Within WC, Cs2LiScCl6 (No. 166) (+3.6% biaxial strain in the (10-10) plane) is found to have a calculated band gap of 3.79 eV.
ordered Mg0.75Zn0.25O (No. 47) was studied in DFT-PBEsol, where its static dielectric constant equals 12.7.
Within DFT-PBEsol, manganese(III) sulfide (No. 167) (remark: not the ground state) is found to have a density of 4.783 g/cm³, a mean distance to the nearest neighbour of 2.240 Å, a lattice constant a of 5.624 Å, a lattice constant c of 15.67 Å and a mean distance from the Mn site to its 6 nearest neighbours of 2.276 Å.
Within PET-MAD-S 1.6 (machine-learned potential), Ru3Pt (No. 187) (-0.5% biaxial strain in the (0001) plane) is found to have an energy relative to the unstrained cell of 1.148 meV/atom and a mean in-plane stress, positive in tension of -2.681 GPa.
Li2AgAuPd2O4 (No. 25) was studied in PET-OMat-S (machine-learned potential), where its volume equals 12.9 Å³/atom.
Within DFT-PBE, Fe6Co (C2/m) (+1.6% biaxial strain in the (001) plane) is found to have a net magnetic moment of 2.35 μB/atom.
cubic PZO (at 4 GPa) was studied in SCAN, where its volume equals 14.0 Å³/atom. When PbZrO3 (Pbam) at ambient pressure is measured, the volume is 14.25 Å³/atom (300 K, diffraction).
BaCd2Sb2 (No. 36) was studied in PBE+D3, where its volume equals 32.8 Å³/atom.
HoMnAl3Si (No. 51) was studied in DFT-PBE, where its lattice constant a equals 7.473 Å, its lattice constant b equals 4.077 Å and its lattice constant c equals 6.637 Å.
hcp Ag (P63/mmc) was studied in DFT (LDA) (remark: without LO-TO splitting), where its highest zone-center phonon frequency equals 189 cm-1.
Within DFT-PBE, CuZr (No. 221) (+3% biaxial strain in the (111) plane) is found to have a lattice constant a of 3.310 Å, a density of 7.104 g/cm³, a mean distance to the nearest neighbour of 2.761 Å, a shortest distance from Zr to its first shell of neighbours of 2.761 Å, a longest distance from Zr to its first shell of neighbours of 2.900 Å and a strain normal to the (111) plane of -2.527 %. In the lab, unstrained CuZr (amorphous) shows a density of 7.3 g/cm³. In the lab, unstrained CuZr (CsCl type, Pm-3m) shows a = 3.262 Å.
wurtzite gallium(III) arsenide was studied in PBE+D4, where its elastic Debye temperature equals 329.6 K. In the lab, GaAs (F-43m) shows a Debye temperature of 358 K (single crystal, 200 K, calorimetric).